| Formula | Symmetry | Case | experiment | Method | Remark | Result |
|---|---|---|---|---|---|---|
| MgZnSe2 | R3m | (11-20) surface, 10.2 Å film | - | DFT-HSE06 | - | ionization potential 6.52 eV |
| Rb2N2O3SeS2 | Pm | - | - | AM05 | doubtful: the cell and its end members may not have kept one structure | energy relative to the composition-weighted average of Rb2N2O3S3 and Rb2N2O3Se3 in their Pm forms 21.62 meV per atom |
| Ba2TiTaO6 | Cmmm | F substituting for O (next to 2 Ti), 1 in 18 | - | DFT-PBEsol | - | substitution energy 0.03 eV |
| Ta2NbP3 | C2 | Ti-on-Ta substitution (Ti_Ta) (site 1 of 2), sublattice concentration 1/10 | - | DFT-r2SCAN | - | substitution energy -0.10 eV |
| WSeS | P-6m2 | neutral Se-on-W antisite (next to 3 S and 3 Se), 36-atom cell | - | DFT (LDA) | - | total magnetic moment per cell 0.073 μ_B; maximum local spin moment 0.022 μ_B |
| Mo | Im-3m | V substituting for Mo, 1 in 32 | - | DFT-PBE | - | DOS near E_F (about ±0.4 eV) 0.660 states/eV per atom |
| ordered Mg0.5Cd0.5Se(110) surface | I-42d | film thickness 4.2 Å | - | PBE0@PBE | - | calculated energy gap 4.03 eV |
| TaVC2(110) surface | P4/mmm | film thickness 4.3 Å | - | WC | - | DOS near E_F (about ±0.2 eV) 0.470 states/eV per atom |
| ordered Hf0.8Zr0.2S2 | - | nanosheet | - | DFT-HSE06 | - | calculated largest energy gap near the Fermi level 1.970 eV; calculated energy of the lowest unoccupied state relative to the highest occupied state 1.970 eV |
| ordered In0.4Al0.6P | Imm2 | - | - | MACE-MPA-0 (machine-learned potential) | - | enthalpy of formation -0.45 eV atom⁻¹ |
| HfTiSi2C4(11-20) surface | P3m1 | film thickness 8.1 Å | - | rev-vdW-DF2 | - | EA 3.15 eV |
| CsCl-type TiZn(110) surface | - | film thickness 6.6 Å | - | rSCAN | - | workfunction 4.54 eV |
| wurtzite MgO(10-10) surface | - | film thickness 14.3 Å | bulk MgO (Fm-3m): band gap = 7.8 eV | DFT-PBE | - | calculated energy gap 2.69 eV |
| Heusler LiPd2Ge(110) surface | - | film thickness 8.5 Å | - | DFT-PBEsol | - | specific surface energy 1.00 J/m2 |
| ordered Sc0.6Ga0.4N | I4/mmm | - | - | mBJ | - | calculated energy gap 1.49 eV |
| ordered ZnS0.5Se0.5(11-20) surface | R3m | film thickness 4.0 Å | - | DFT-PBE | - | ionization potential 5.98 eV |
| zinc-blende Si0.5Ge0.5 | - | - | Si0.5Ge0.5 (alloy, amorphous): optical gap = 1.45 eV (film, hydrogenated a-Si,Ge:H, about 50 at.% Ge, glow discharge, Tauc plot) | HSEsol | - | calculated energy gap 1.09 eV |
| rock-salt BaO(110) surface | - | film thickness 11.9 Å | BaO (Fm-3m): ionisation energy = 5 eV (photoemission threshold) | DFT-PBEsol | - | ionization potential 2.75 eV |
| RuNiGe4 | R-3m | (11-20) surface, 4.1 Å film | - | DFT-PBEsol | - | specific surface energy 1.11 J/m2 |
| CuSnO2 | P4mm | nanosheet, 3-layer-thick film | - | LDA+U | doubtful | workfunction 5.31 eV |
| CaSb2 | Cmcm | (100) surface, 11.4 Å film | bulk CaSb2 (P21/m): band gap = 0 eV (a metal, no gap) | DFT-r2SCAN | - | calculated energy gap 0.00 eV |
| RuGa3 | P4_2/mnm | neutral Ga-site vacancy (V_Ga) (2-fold site), supercell size: 32 atoms | - | DFT (LDA) | - | mean radial displacement of the defect's first coordination shell (positive outward) 0.064 Å; maximum change in position of a host atom 0.117 Å |
| defect chalcopyrite ZnGa2Te4 | - | - | band gap = 1.35 eV (defect chalcopyrite, 298 K) | PBE0@PBE | - | calculated largest energy gap near the Fermi level 2.342 eV; calculated energy of the lowest unoccupied state relative to the highest occupied state 2.342 eV |
| rhombohedral CrCl3 | - | - | CrCl3 (P3212): volume = 22.60 Å³/atom (diffraction) | DFT (LDA) | - | mean atomic volume 20.3 Å^3/atom |